At the DFT-PBEsol level, nickel on the manganese site (Ni_Mn) in FeMn in Pm-3m, No. 221 (x_Ni = 6.25%) shows a unit-cell parameter a of 2.773 angstrom, a doped-site bond distance d_avg, averaged over the 8 nearest neighbours of 2.416 angstrom and a relative change in volume per atom of 0.004 %.
At the PET-OMAD-S (machine-learned potential) level, ScTa2NbRe2 in Cm, No. 8 shows a bulk modulus of 198 GPa.
Experimentally, bulk LaAlO3 (perovskite, R-3c) has a band gap of 5.6 eV. At the WC level, a (1 0 0)-oriented surface of LaAlO3 in I4/mcm, No. 140 (5.4 Å thick film) shows a calculated direct band gap of 3.833 eV.
According to DFT-PBE, a (11-20)-oriented surface of In3Ga2PAs4 in R3m, No. 160 (8.4 Å thick film) has an electron affinity of 4.02 eV.
According to rVV10, a sheet of 1T-TiSSe in P3m1 (5 layers) has a cleavage energy of 0.45 J/m2.
According to DFT (LDA), ZrTiS3Se in P3m1 has a mean density of states in a window of roughly ±0.4 eV centred on E_F of 0.295 states/eV per atom.
In the lab, WMoS2Se2 (alloy, P63/mmc) shows an optical gap of 1.74 eV (nanostructure, UV-Vis absorbance). According to HSE06@PBE, an ultrathin sheet of WMoS2Se2 in Cm, No. 8 (1L nanosheet) has a calculated direct band gap of 2.289 eV.
According to DFT-r2SCAN, ScIn4AlN6 in Pm, No. 6 has a mean separation ⟨d⟩ between scandium and its 6 closest neighbors of 2.303 angstrom and a mean separation ⟨d⟩ between indium and its 6 closest neighbors of 2.297 angstrom.
When WS2 (R3m) is measured, the ionisation energy is 5.74 eV (film, 1 layer). According to DFT (LDA), an ultrathin sheet of WS2 in P63/mmc, No. 194 (5-layer) has an E_vac − E_VBM of 5.30 eV.
According to WC, a (1 1 0)-oriented surface of zinc-blende SiGe (H-terminated 9.9 Å slab) has an electron affinity of 3.50 eV.
At the r²SCAN+rVV10 level, a (1 1 1)-oriented surface of cubic K2PtBr6 (18.3 Å thick film) (remark: doubtful: it includes the strain energy of another functional's geometry) shows a surface energy per unit area of 0.15 J/m2.
According to DFT (LDA), an ultrathin sheet of CdZnCl2Br2 in Cm, No. 8 (1L nanosheet) has a formation enthalpy of -1.19 eV atom⁻¹.
At the DFT-PBE level, Zr2W3Ti3Si8 in Pmm2 shows a calculated E_g of 0.00 eV.
At the DFT-r2SCAN level, a (111)-oriented film of Cu (~8 Å thick, outermost Cu replaced by Al) shows a mean density of states in a window of roughly ±0.2 eV centred on E_F of 0.292 states/eV per atom.
In experiments on bulk CdGeAs2 (I-42d), the band gap is 0.53 eV. At the HSE06+D3(BJ) level, the (110) surface of chalcopyrite CdGeAs2 in I-42d (4.2 Å film) shows a calculated E_g of 1.57 eV.
At the LAK level, oxygen on the nitrogen site (O_N) (site 2 of 4) in In3GaN4 in P3m1, No. 156 (1 in every 16 substituted) (remark: doubtful: it includes the strain energy of another functional's geometry) shows a ΔE_sub of -2.34 eV.